formula, symmetry, case, functional, remark, result, experimental value
Pb4CdS3Se2, I4/mmm, +1.2% uniaxial strain along [001], GW (G0W0 from r2SCAN), -, calculated smallest direct gap 1.091 eV, -
Mo3Ru3AgAl, Pmm2, +1.5% [010]/[001] shear strain, HSE06, -, density of states within about 0.2 eV of the Fermi level 0.647 states/eV per atom; energy relative to the unstrained cell 0.382 meV/atom; shear stress 0.568 GPa, -
Y2Ru2O7 pyrochlore, -, biaxially strained by -1% in the (001) plane, PBEsol, -, density of states within about 0.4 eV of the Fermi level 0.694 states/eV per atom; spin polarisation near the Fermi level -12.46 %; largest spin moment on one atom 0.273 μB, "unstrained Y2Ru2O7 (cubic pyrochlore, Fd-3m): ordered moment = 1.36 μB (for Ru, neutron powder diffraction)"
bismuthinite (Bi2S3), -, at 2 GPa, r2SCAN+D3(BJ), -, volume 24 Å³/atom, Bi2S3 (Pnma) at ambient pressure: volume = 25.35 Å³/atom (diffraction)
Sb6S4Se2Te3, Cm, -, revM11, -, calculated smallest direct gap 4.363 eV, -
TlKIn2O2, Cm, at 8 GPa, PBEsol, -, volume 18 Å³/atom, -
SnPb2STe2, C2/m, -, HSE06, doubtful: it includes the strain energy of another functional's geometry, formation energy -0.4 eV/atom, -
YTaN2O, Ima2, -, HLE17, -, electron effective mass 0.48 m_e, -